Ti6BP2 [P-62m, #189]
functional: r²SCAN
V/N: 14.0 Å^3/atom

GaNaS2 [Pna21, #33]
functional: r²SCAN
V/N: 23.1 Å^3/atom

CuNa2KO2 [C2/m, #12]
functional: r2SCAN+rVV10
V/N: 15.8 Å^3/atom

BaCd2I6 [P2/c]
functional: r2SCAN+rVV10
V/N: 42.1 Å^3/atom

ScBiBa2O6 [Fm-3m, #225]
functional: HSE
computed band-gap energy: 3.47 eV

Pt3Hg2AgSe6 [P-3m1, #164]
functional: r²SCAN
solar absorptance of a flat surface: 53 %
light transmittance τ_v of a layer of thickness 200 nm under daylight illumination: 0.0 %

TlPtK [Pnma, #62]
functional: a learned potential, harmonic, on a structure that the potential relaxed and DFT didn't
lowest Γ-point optical phonon frequency from a machine-learned potential (negative if imaginary): 37 cm⁻¹
highest Γ-point phonon frequency without LO-TO splitting (machine-learning potential): 159 cm⁻¹
MLIP-predicted frequency of the softest cell-doubling mode (negative for an unstable mode): 26 cm⁻¹
imaginary soft-mode frequency from an ML potential (most negative value, 0 if none): 0 cm⁻¹
maximum phonon frequency (machine-learning potential): 161 cm⁻¹
MLIP-predicted mean phonon wavenumber: 96 cm⁻¹

AlInPd5 [P4/mmm, #123]
functional: phonons alone in PBEsol, at 300 K
electron mean free path λ (300 K): 17.3 nm

GaV3Ta2 [Cm, #8]
functional: r²SCAN
remark: the magnetic order is undecided
net spin moment: 0.00 Bohr magnetons per atom

BaCaSi [Pnma], start: r²SCAN
functional: G0W0 from r2SCAN
minimum direct G0W0 band gap (r2SCAN starting point): 0.73 eV
offset of the smallest direct gap above the band gap in G0W0 starting from r2SCAN: 0.00 eV

kotulskite (palladium monotelluride) [P63/mmc, #194], compare: mixture
functional: LDA
LDA equilibrium volume: 20.53 Å^3/atom
E_f (LDA): -0.379 eV/atom
experimental value: volume = 21.17 Å³/atom (diffraction), formation enthalpy = -37.7 kJ/mol (kotulskite, 298.15 K)

Sc3SbO6 [P-3, #147]
functional: r2SCAN+D4
remark: without LO-TO splitting
highest phonon wavenumber at q = 0 (without LO–TO splitting): 759 cm⁻¹

potassium disilicate [Aea2, #41], gap: G0W0
functional: the Bethe-Salpeter equation (on r2SCAN's bands)
lowest singlet exciton binding energy from the Bethe–Salpeter equation: 1.129 eV
E(first bright exciton) − E(S_1): 0.000 meV
E(first non-dark singlet) − E(S_1): 0.000 meV
total oscillator strength density of the lowest-lying bright exciton: 0.36 per nm³
oscillator strength of the first bright exciton along its strongest polarization direction: 1.1 per nm³
singlet–triplet energy gap ΔE_ST: 118.5 meV

VCu2LiO4 [I-42m, #121]
functional: r²SCAN
V/N: 11.1 Å^3/atom

TaPbS2 [P63/mmc, #194]
functional: r²SCAN
V/N: 21.9 Å^3/atom

SnCuIrSb [P3m1, #156]
functional: r²SCAN
G: 40.1 GPa
elastic modulus: 108 GPa

CdB21N21 [P-6, #174]
functional: HSE
computed lowest direct bandgap: 4.16 eV

Ce2GeO2 [I4/mmm, #139]
functional: HSE
computed band-gap energy: 0.00 eV

TiSc2B4H2 [R-3m, #166]
functional: r²SCAN
V/N: 9.1 Å^3/atom

CuSr2SbBr2 [R3m, #160]
functional: r2SCAN+rVV10
computed E_P at the smallest direct gap: 7.84 eV

Sc3LiO4 [Pm-3m, #221]
functional: r²SCAN
net spin moment: 0.00 Bohr magnetons per atom

Cu2Ti2SiP [Pmc21, #26]
functional: r²SCAN
V/N: 13.3 Å^3/atom

EuPbCl4 [P4/mmm, #123]
functional: r2SCAN+rVV10
remark: the magnetic order is undecided
net spin moment: 1.17 Bohr magnetons per atom

epsilon-TiH2 [I4/mmm]
functional: GGA-PBEsol
ω_ln: 19.8 meV
twice the first moment of the Eliashberg function α²F(ω): 639 meV²